Computed values

formula	symmetry	system	observed	functional	remark	heat of formation [eV/atom]
LiAg7O4	R-3m, rhombohedral	-	-	DFT-r2SCAN	-	-0.39
AlB7N8	Imm2	-	-	PBE+D3(BJ)	-	-1.02
VWN2	P63/mmc, hexagonal	-	-	vdW-DF2	doubtful: it includes the strain energy of another functional's geometry	-0.79
Cs2Hg2Sb2SeS5	Cm, monoclinic	-	-	PBE+D3(BJ)	doubtful: it includes the strain energy of another functional's geometry	-0.55
LuNiAs	Cmcm, orthorhombic	-	-	DFT-PBE	-	-1.00
MoW4Ge3Si7	Cm, monoclinic	-	-	DFT-PBEsol	-	-0.34
Mg2LiSc3In2	P-4m2, tetragonal	-	-	r2SCAN+rVV10	doubtful: it includes the strain energy of another functional's geometry	-0.34
TaPtS4	P2/m	-	-	PET-MAD-S 1.6 (machine-learned potential)	doubtful: it includes the strain energy of another functional's geometry	-0.75
TaVN2	P-6m2	P-6m2 order with 33% unlike pairs	-	DFT (LDA)	doubtful: it includes the strain energy of another functional's geometry	-1.29
LuIn3	Pm-3m, cubic	-	-	DFT-PBEsol	-	-0.39
GaInBN3	P3m1, trigonal	-	-	PET-MAD-S 1.6 (machine-learned potential)	-	-0.18
Mo2SSe3	P-3m1	P-3m1 order with 20% unlike pairs	-	PBE+D3(BJ)	-	-0.75
Ag3P (silver phosphide)	P63/mmc, hexagonal	-	-	DFT-PBE	-	0.14
CdI2-type zirconium diselenide	-	-	-	DFT (LDA)	doubtful: it includes the strain energy of another functional's geometry	-1.33
TiNb3Co8	P-4m2, tetragonal	-	-	optB88-vdW	doubtful: it includes the strain energy of another functional's geometry	-0.23
NdAuPb	P63mc	-	-	DFT-PBEsol	-	-0.65
SrFeCO2	P4/mmm	spins ferromagnetic	-	DFT (LDA)	doubtful: it includes the strain energy of another functional's geometry	-1.02
CuC2N2Te2	C2/m, monoclinic	-	-	r2SCAN+rVV10	doubtful: it includes the strain energy of another functional's geometry	0.43
cubic BaTiO3	Pm-3m	started as Pmmm	BaTiO3 (P4mm): formation enthalpy -1660 kJ/mol (298 K, Barin's thermochemical tables)	DFT-r2SCAN	-	-3.40
Ga2AlP3	Cmc21, orthorhombic	Cmc21 chemical order, 33% hetero-pairs	-	MACE-MPA-0 (machine-learned potential)	-	-0.49
Sc12MnCoTe4	P-62m, hexagonal	-	-	MACE-MPA-0 (machine-learned potential)	-	-0.65
Sr2AlTaO6	P4/mmm	-	-	r2SCAN+rVV10	doubtful: it includes the strain energy of another functional's geometry	-3.42
Mg3Sc	P63/mmc	-	-	DFT-PBE	-	0.21
ZnO (zinc oxide)	P63mc, hexagonal	-	ZnO (wurtzite, P63mc): formation enthalpy -83.17 kcal/mol	RPBE	doubtful: it includes the strain energy of another functional's geometry	-1.27